C40 tantalum disilicide(11-20) surface, 10.3 Å film
functional: GGA-PBEsol
E_vac − E_F: 4.31 eV
experimental value: TaSi2 (P6422): work function 4.75 eV